DFT results

[HSE06@PBE] AlGa2P3 (#44), shear strain of +2.25% between the [001] and [100] directions: calculated electronic band gap = 2.22 eV
[HSEsol] TiAlSnLaO6 (#216): calculated electronic band gap = 3.10 eV
[GW (G₀W₀@PBE)] Mo2SSe2Te (#156), P = 8 GPa: calculated electronic band gap = 0.47 eV
[PBE+D3(BJ)] HfSSe (#156): calculated electronic band gap = 0.54 eV
[PW91] Sr2Nb2O7 (Cmc21), -1.5% biaxial strain in the (100) plane: calculated electronic band gap = 2.63 eV [experiment: unstrained Sr2Nb2O7 (layered perovskite, Cmc21): band gap = 3.9 eV]
[HSE03] ZnCdO2 (#156): calculated electronic band gap = 1.22 eV
[GW (G₀W₀@PBE)] Al2SeS (#187), -3.6% equibiaxial strain in (0001): calculated electronic band gap = 2.38 eV
[WC] NiCoRu (#156), +3% equibiaxial strain in (0001), other strain components zero: calculated electronic band gap = 0.00 eV
[HSE06] 4H-germanium carbide, starting from the P63mc structure: calculated electronic band gap = 3.02 eV
[HSE06@PBE] zinc-blende magnesium telluride: calculated electronic band gap = 3.09 eV [experiment: band gap = 3.5 eV (quoted in the Experimental column of Table 1)]
[HSE06@PBE] Al2BiLaO6 (#155): calculated electronic band gap = 3.90 eV
[HSE06@PBE] Zr3HfS8 (#1): calculated electronic band gap = 1.76 eV